Mn2Fe2CoNi3 [P4mm, #99], -1.5% biaxial strain in the (001) plane; PET-OMat-S (machine-learned potential); volume per atom: 10.9 A^3/atom
A15 Nb3Sn, at 3 GPa; PET-MAD-S 1.6 (machine-learned potential); volume per atom: 18.4 A^3/atom [experiment: Nb3Sn (Pm-3n) at ambient pressure: volume 18.33 Å³/atom (diffraction)]
RbAu5 [P6/mmm, #191]; r2SCAN; volume per atom: 22.0 A^3/atom [experiment: volume 21.29 Å³/atom (diffraction)]
BP [P-6m2], -2% biaxial strain in the (0001) plane; LDA; volume per atom: 14.9 A^3/atom [experiment: unstrained BP (F-43m): volume 11.77 Å³/atom (diffraction)]
CsKI2 [R-3m, #166], at 2 GPa; PBE; volume per atom: 45.7 A^3/atom
SiZrCN [P4/mmm, #123]; r2SCAN; volume per atom: 11.2 A^3/atom
InGa2N3 [R3, #146], -2.4% biaxial strain in the (0001) plane; GFN1-xTB (tight binding); volume per atom: 13.8 A^3/atom
TiMo [Cmmm, #65], -1% biaxial strain in the (001) plane; PBE; volume per atom: 15.8 A^3/atom
RuWN2 [P4/mmm]; MACE-MPA-0 (machine-learned potential); volume per atom: 10.0 A^3/atom
Pd2Pt3 [R-3m, #166]; PBE; volume per atom: 15.4 A^3/atom
Rb12IClBr10 [C2/m]; r2SCAN; volume per atom: 35.5 A^3/atom
metacinnabar (HgS); PET-MAD-S 1.6 (machine-learned potential); volume per atom: 26.1 A^3/atom [experiment: volume 25.05 Å³/atom (diffraction)]
LaBi2FeO6 [R3, #146]; PBEsol; volume per atom: 14.7 A^3/atom
CuAu-ordered InGaSb2; PET-OMat-S (machine-learned potential); volume per atom: 33.2 A^3/atom
Nb2TaPdSi4 [Pm, #6]; MS2; volume per atom: 15.2 A^3/atom
MoIr9 [P-6m2, #187]; r2SCAN; volume per atom: 14.4 A^3/atom